{"compound": "Cr3PO7", "space_group": "R3m, No. 160", "method": "HSE06", "highest spin magnetic moment among all atomic sites [μB]": 2.362}
{"compound": "FeSO4", "space_group": "Cmcm", "method": "r2SCAN", "highest spin magnetic moment among all atomic sites [μB]": 3.401, "observed": "ordered moment 4.1 μB (CrVO4 type, for Fe)"}
{"compound": "MnPS3", "space_group": "C2/m, No. 12", "system": "+1% biaxial strain in the (001) plane", "method": "TASK", "highest spin magnetic moment among all atomic sites [μB]": 4.430, "observed": "unstrained MnPS3 (C2/m): ordered moment 4.43 μB (for Mn, by neutron diffraction)"}
{"compound": "GdFeNi3B", "space_group": "P6/mmm, No. 191", "method": "PBE+U", "highest spin magnetic moment among all atomic sites [μB]": 7.030}